First-principles data

[r2SCAN] PdAu2 [C2/m], -3.6% uniaxial strain along [010], other dimensions held: average nearest-neighbor distance = 2.789 Å, distance from palladium to the closest atom in its first coordination shell = 2.781 Å, longest Pd bond length in the first coordination shell = 2.901 Å
[Stillinger-Weber (force field)] HgCd3S4 [R3m]: average volume per atom = 24.9 Å^3/atom
[vdW-DF-cx] BaSr4Y4 [I4/mmm, no. 139]: average volume per atom = 39.1 Å^3/atom
[r2SCAN+rVV10] Mo2O2ICl7 [P1, no. 1], (100) biaxial strain, ε = -0.75%: longest O bond length in the first coordination shell = 1.703 Å, (100) out-of-plane strain = 0.261 %
[optB86b-vdW] CFN [I4mm, no. 107], under 4 GPa pressure: average volume per atom = 12.8 Å^3/atom
[PBEsol] Ti3Se4 [P6_3/m, no. 176]: electronic DOS in a window of about ±0.4 eV centered on the Fermi energy = 0.563 states/eV per atom
[PET-MAD-S 1.6 (machine-learned potential)] Fr2KScCl6 [Fm-3m]: average volume per atom = 32.8 Å^3/atom
[LDA] MnRhPdGa [F-43m]: electronic DOS in a window of about ±0.2 eV centered on the Fermi energy = 0.567 states/eV per atom, ⟨vF⟩ = 4.080 10⁵ m/s, degree of spin polarisation around EF = -32.44 %, largest on-site spin moment = 3.516 μ_B
[r2SCAN0] Ba3CaAg4Se2Te2F4 [I4mm, no. 107], (001) biaxial strain, ε = +2.4%: calculated min. direct gap = 2.843 eV
[PBEsol] half-Heusler YNiBi [F-43m, no. 216], +2% (001) biaxial strain, out-of-plane dimension fixed: total energy per atom referenced to zero strain = 11.31 meV/atom, average in-plane normal stress (+ tensile, − compressive) = 4.064 GPa
[PBEsol] Cu3AsSe3 [R3c, no. 161]: average volume per atom = 18.6 Å^3/atom
[SOGGA11] Pt5NiAs [P4/mmm, no. 123]: electronic DOS in a window of about ±0.4 eV centered on the Fermi energy = 1.075 states/eV per atom, largest on-site spin moment = 0.871 μ_B
[HSE06] Cr2AuSe4 [Fd-3m, no. 227], ↑↑ spin arrangement: calculated bandgap = 0.00 eV
[PET-OMAD-S (machine-learned potential)] In4Al3P4Sb3 [R3m, no. 160]: average volume per atom = 26.8 Å^3/atom
[B3PW91] Cs2KYBr6 [Fm-3m], +2.4% biaxial strain in the (001) plane: calculated bandgap = 5.81 eV
[MS-B86bl] Ba3MoN3 [Cmcm, no. 63] (remark: doubtful: it includes the strain energy of another functional's geometry): enthalpy of formation = -0.59 eV/atom
[r2SCAN] HfGeO4 [Cmmm, no. 65]: average volume per atom = 10.9 Å^3/atom [observed: HfGeO4 (I41/a): volume = 10.34 Å³/atom (diffraction)]
[EAM (force field)] AlCo3 [Pm-3m, no. 221], (001) biaxial strain, ε = -1.5%: total energy per atom referenced to zero strain = 5.280 meV/atom, average in-plane normal stress (+ tensile, − compressive) = -6.191 GPa
[PBEsol] Tl2AsBi [I-42d, no. 122]: average volume per atom = 35.0 Å^3/atom
[PBEsol] Au2O [Imma, no. 74] (remark: doubtful: it relaxed to a cell whose proportions differ from the given one's by over 8%): calculated bandgap = 0.00 eV
[GAM] LiCa5Cd5Sn [Imm2] (remark: doubtful: it includes the strain energy of another functional's geometry): enthalpy of formation = -0.18 eV/atom
[PET-OMat-S (machine-learned potential)] Cu3AsS3Se [Cm, no. 8]: average volume per atom = 19.4 Å^3/atom
[HSE06] InPb2 [I4/mmm, no. 139]: electronic DOS in a window of about ±0.2 eV centered on the Fermi energy = 0.391 states/eV per atom
[PBEsol] wurtzite CdO [P6_3mc, no. 186], uniaxial ε_[11-20] = +2%, ε⊥ = 0: total energy per atom referenced to zero strain = 2.501 meV/atom, σ_uniaxial (tensile > 0) = 2.683 GPa
[PBEsol] Ba2UMnS6 [Fm-3m, no. 225], uniaxial strain ∥ [110]: +0.5%: average volume per atom = 23.8 Å^3/atom
[SevenNet-l3i5 (machine-learned potential)] HfTi2W2N5 [R3m, no. 160] (remark: doubtful: it relaxed to a cell whose proportions differ from the given one's by over 8%): C44 = 24.23 GPa, ν (Hill average) = 0.452, longitudinal acoustic velocity (polycrystalline average) = 5.162 km s⁻¹, transverse acoustic velocity vT in polycrystalline form = 1.530 km s⁻¹, Debye temperature from elastic constants = 237.9 K
[r2SCAN] Au2CuSn [Fm-3m] (remark: without LO-TO splitting): highest phonon wavenumber at q = 0 (without LO–TO splitting) = 119 cm^-1
[MACE-MPA-0 (machine-learned potential)] ZnFe3S4 [P-43m, no. 215] (remark: not the ground state): enthalpy of formation = -0.21 eV/atom
[PET-OMat-S (machine-learned potential)] Fe3Se2 [Cmcm, no. 63]: average volume per atom = 14.6 Å^3/atom
[PBEsol] SrAu2Zn2 [P4/nmm, no. 129]: enthalpy of formation = -0.48 eV/atom
[rev-vdW-DF2] AsSe2 [C2] (remark: doubtful: it relaxed to a cell whose proportions differ from the given one's by over 8%): average volume per atom = 25.0 Å^3/atom
[r2SCAN] Ta2W3C2N3 [Amm2, no. 38], (010) biaxial strain, ε = -4.5%: longest N bond length in the first coordination shell = 2.183 Å, (010) out-of-plane strain = 3.018 %